Calculated properties

Within OFR2, Nb substituting for Mo (site 2 of 2) in VMo2TaS8 (Pmm2) (1 in 4) (remark: doubtful: it includes the strain energy of another functional's geometry) is found to have a substitution energy of -0.47 eV. The (100) facet of Cu2RuY8 (C2/m) (8.1 Å thick film) was studied in SG4, where its work function equals 2.95 eV. Within HSE, the (100) facet of Pt3CoFe4 (I4/mmm) (5.6 Å thick film) (remark: doubtful: the cells may be in different spin or electronic states, so their differences needn't come from the stated change) is found to have a work function of 4.67 eV. Zn4Cd2S5Se (Cm) was studied in HSE, where its calculated widest gap near the Fermi level equals 2.287 eV and its calculated gap between filled and empty levels equals 2.287 eV. Cu4Ru12Ti15Ta (Fmmm) was studied in GGA-PBEsol, where its density of states within about 0.4 eV of the Fermi level equals 0.585 states/eV per atom. Within PET-MAD-S 1.6 (machine-learned potential), ordered Hg0.8Zn0.2Se0.4Te0.6 (R3m) is found to have a lowest optical phonon at the zone centre (negative if imaginary) of 17.03 cm⁻¹. Co2Ru4Ge2Si (Amm2) was studied in GGA-PBEsol, where its density of states within about 0.4 eV of the Fermi level equals 1.085 states/eV per atom, its spin polarisation near the Fermi level equals -31.39 % and its largest spin moment on one atom equals 1.508 μB. Within r²SCAN, a tungsten atom occupying a niobium lattice site (WNb) in Cu2NbZr3 (P4/mmm) (substitution level 1/4) is found to have a lattice constant a of 3.306 Å, a lattice constant c of 10.01 Å, a mean distance from the doped site to its 14 nearest neighbours of 3.070 Å and a change in volume per atom of -0.750 %. The (100) facet of Fe2YGe2 (I4/mmm) (5.9 Å thick film) was studied in optB88-vdW, where its work function equals 3.90 eV. SiSbTe3 (R-3) was studied in rVV10, where its volume equals 33.3 Å³ per atom. A gold atom occupying a magnesium lattice site (AuMg) in MgRb3H5 (I4/mcm) (substitution level 1/4) was studied in HSE (remark: doubtful: it includes the strain energy of another functional's geometry), where its substitution energy equals 1.11 eV. Within MACE-MPA-0 (machine-learned potential), Cu3Pt (R-3m) is found to have an energy of formation of -0.07 eV per atom. Measurements on Cu3Pt (Pm-3m) find a formation enthalpy of -43.2 kJ/mol, or -0.112 eV per atom.